Simulation summary

Within WC, Nb2AlC MAX phase [P63/mmc] (remark: doubtful: it includes the strain energy of another functional's geometry) is found to have an E_form of -0.60 eV atom⁻¹.
Within HSE06+D3, monoclinic C6H6BFO2 [P2_1/c, no. 14] (+2% biaxial strain in the (010) plane) is found to have a mean atomic volume of 9.9 Å^3/atom. Experiment gives unstrained C6H6BFO2 (P21/c) a volume of 10.13 Å³/atom (294 K, diffraction).
Within r2SCAN, LaInHgS3 [Cmcm] (-0.5% uniaxial strain along [100]) is found to have an electron band mass of 0.50 m₀.
Within rev-vdW-DF2, trigonal cadmium(II) oxide [P3m1, no. 156] is found to have a calculated bandgap of 0.00 eV. When CdO (Fm-3m) is measured, the optical gap is 2.3 eV.
tetragonal Ca2Cu2O2S2Zn [I4/mmm, no. 139] (+3% biaxial strain in the (100) plane, other dimensions held) was studied in r2SCAN, where its direction-averaged hole mass m_h (harmonic mean) equals 0.721 m₀, its E_strained − E_unstrained equals 15.19 meV/atom and its mean in-plane stress σ_∥ (positive = tensile) equals 5.368 GPa.
TaSi3C4 [R3m] was studied in SevenNet-l3i5 (machine-learned potential) (remark: without LO-TO splitting), where its ω_max(Γ) equals 812 cm⁻¹.
hexagonal GaNiZr [P-62m, no. 189] (on the lattice of TiNiGa) was studied in PBEsol, where its D(E) averaged from about 0.2 eV below to about 0.2 eV above E_F equals 0.526 states/eV per atom.
SnSe2 [R-3m] (on the lattice of PtSe2) was studied in rev-vdW-DF2, where its calculated bandgap equals 0.00 eV. In experiments on unstrained SnSe2 (P-3m1), the optical gap is 1.21 eV (300 K, piezoreflectance).